We ran r2SCAN on the (1 1 0) facet of Zn2MgF6 (P4_2/mnm) and found that its ionization energy is 8.59 eV. We ran r2SCAN on the (110) surface of BeSiN2 (Pca21) and found that its ionization energy is 5.89 eV. We ran r2SCAN+rVV10 on Ba3O8 (Cmmm) and found that its mass density is 4.92 g cm⁻³, its energy relative to the most stable decomposition products is 49 meV/atom and its cohesion energy is 4.41 eV per atom. We ran the study of doping limits (r2SCAN+rVV10, against HSE06's band edges) on Y2RbAsTe2 (P-3m1) and found that its p-type doping limit relative to the valence band maximum is -0.19 eV. We ran r2SCAN on Pd15La4K (P4/mmm) (remark: the magnetic order is undecided) and found that its total magnetic moment per atom is 0.03 μB/atom. We ran HSE06 on BeGeP2 (Pna2_1) and found that its computed direct gap E_g^dir is 1.75 eV, its bandgap calculated with spin–orbit coupling (SOC) is 1.43 eV, its mass density is 3.43 g cm⁻³ and its energy relative to the most stable decomposition products is 12 meV/atom. When Zn2Bi6Te4Se2S5 (P-3m1) is calculated with r2SCAN+rVV10, the shear modulus of elasticity is 19 GPa and the Young's modulus is 48 GPa. When Sb on Te's site in Cd3BeTe4 (P-43m) is calculated with the study of a defect (r2SCAN+rVV10, along one configuration coordinate), the HR factor of the defect is 11.1 and the RT width of the acceptor PL band is 0.25 eV. When the (111) surface of Cr3B2 (Cmmm) (no spin) is calculated with r2SCAN, the γ_surf is 3.04 J/m^2. We ran r2SCAN on Co4GeP3 (P2_1/m) and found that its formation enthalpy is -0.43 eV per atom. We ran r2SCAN+rVV10 on alpha-PbO (P4/nmm) and found that its volume is 19.8 Å3/atom. As measured, it has a volume of 19.65 Å³/atom (30 K, diffraction). We ran r2SCAN on Er8Os5Cu3 (P4/mmm) and found that its incompressibility is 116 GPa.